Calculated properties

| Formula | Symmetry | System | Method | Theoretical min. direct gap [eV] | lab value |
|---|---|---|---|---|---|
| Ca1 Cl6 Mg2 | C2/m, monoclinic | 2D sheet, layer number N = 1 | HSE06 hybrid DFT | 7.100 | - |
| wurtzite cadmium(II) selenide(10-10) surface | - | 11.2 Å thick layer | HSE06@PBE | 1.911 | bulk CdSe (P63mc): band gap = 1.7 eV (300 K) |
| ordered MgTe0.25Se0.75(11-20) surface | R3m, rhombohedral | 8.7 Å thick layer | HSE06 hybrid DFT | 3.153 | - |
| ordered Si0.5Sn0.5(110) surface | F-43m, cubic | 6.4-Å-thick slab passivated with hydrogen | DFT-LDA | 1.486 | - |
| Al1 Ga1 O3(11-20) surface | R3c, rhombohedral | 4.9 Å thick layer | DFT-LDA | 1.991 | Al1 Ga1 O3 (alloy, R-3c): band gap = 6.45 eV (film, XPS energy-loss onset) |
| Hf3 S1 Se5 | R3, rhombohedral | 2D sheet, layer number N = 1 | HSE06@PBE | 2.425 | - |
| Mg1 Pb1 S2(010) surface | Pmmn, orthorhombic | 11.4 Å thick layer | HSE06@PBE | 2.541 | - |
| monoclinic zinc tungsten oxide | - | - | HSE06@PBE | 4.678 | - |
| C1 O2 Si2 | I-4m2, tetragonal | - | HSE06@PBE | 4.090 | - |
| GeTiO3 | R-3 | sheet, 1 layer | MS2 | 2.420 | - |
| wurtzite AlAs | P63mc | (11-20) surface, 10.0 Å film | HSE06@PBE | 2.415 | bulk AlAs (phase not stated): smallest direct gap = 3.13 eV (4 K) |
| Cd1 Mg1 O4 Zn2 | Amm2, orthorhombic | - | HSEsol | 2.185 | - |
| AlN | F-43m | (110) surface, 20.1 Å film | DFT (PBEsol) | 2.720 | AlN (F-43m): smallest direct gap = 5.93 eV (film, spectroscopic ellipsometry) |
| gallium monoarsenide (GaAs) | - | (110) surface plane, 6.1 Å thick layer | HSE06@PBE | 1.601 | bulk GaAs (zincblende, F-43m): band gap = 1.43 eV |
| Br1 Pb1 S2 Sb1(100) surface | C2/m, monoclinic | 20.5 Å thick layer | DFT (PBE) | 0.731 | - |
| Al2 N1 P1(11-20) surface | P3m1, trigonal | 10.5 Å thick layer | r2SCAN meta-GGA | 1.393 | - |
| Ge2 N4 Si1 | P21/m, monoclinic | - | HSE06@PBE | 4.466 | - |
| bismuth selenide iodide (BiSeI) | Pnma, orthorhombic | (010) surface plane, 4.2 Å thick layer | DFT-LDA | 1.814 | BiSeI (Pnma): smallest direct gap = 1.39 eV (film, room-temperature photoluminescence peak) |
| ordered InSe0.5S0.5 | P3m1, trigonal | 2D sheet, 2-layer stack | HSE06 hybrid DFT | 2.079 | - |
| Zn3STe2 | I-4m2 | - | DFT (PBE) | 0.996 | - |
| magnesium monoxide (MgO) | - | (001) surface plane, 8.4 Å thick layer | DFT (PBE) | 3.543 | bulk MgO (magnesia, Fm-3m): band gap = 7.8 eV |
| ordered MgS0.5Se0.5(110) surface | P4/mmm, tetragonal | 13.3 Å thick layer | r2SCAN meta-GGA | 2.914 | - |
| corundum-type diindium trioxide(0001) surface | - | 7.4 Å thick layer | DFT (PBEsol) | 1.480 | bulk In2O3 (Ia-3): optical gap = 3.7 eV |
| Mo1 Se1 Te1 | P63mc, hexagonal | 2D sheet, layer number N = 1 | HSEsol | 1.860 | - |
| ordered MoS0.5Se1.5 | Pmn21, orthorhombic | - | rev-vdW-DF2 | 1.176 | - |
| Ga4AlP5 | I-4 | - | r2SCAN meta-GGA | 2.467 | - |
| zinc-blende cadmium monosulfide(110) surface | F-43m, cubic | 4.2 Å thick layer | PW91 | 2.249 | bulk CdS (cubic, F-43m): band gap = 2.41 eV |
| Al1 Ga1 In2 P4 | Cm, monoclinic | - | PBE0@PBE | 2.651 | - |
| rock-salt lead monoselenide(001) surface | - | 12.2 Å thick layer | RPBE | 0.996 | bulk PbSe (rocksalt, Fm-3m): smallest direct gap = 0.29 eV (300 K) |
| wurtzite zinc telluride | - | - | PBE0@PBE | 2.965 | ZnTe (P63mc): band gap = 2.3 eV (nanostructure, micro-photoluminescence of single nanowires at room temperature) |
| CdSb2 | Pna21 | - | DFT (PBE) | 0.546 | - |
| Al1 Ga2 P3 | P3m1, trigonal | - | HSE06@PBE | 2.601 | - |